Calculated properties

compound & space group & case & theory & remark & result & observed \\
\hline
tetragonal CdCu$_{2}$GeSe$_{4}$ & - & ruthenium incorporated on the copper sublattice ($\mathrm{Ru_{Cu}}$), 6.25% Ru doping & HSE06 & doubtful & calculated widest gap near the Fermi level 0.518 eV; calculated gap between filled and empty levels 0.518 eV & undoped CdCu2GeSe4 (I-42m): band gap = 1.14 eV (powder, external quantum efficiency edge) \\
SrBaGe$_{3}$ & Cmcm & (001) face, 4.2 Å thick film & PBEsol & - & density of states within about 0.2 eV of the Fermi level 0.600 states/eV per atom & - \\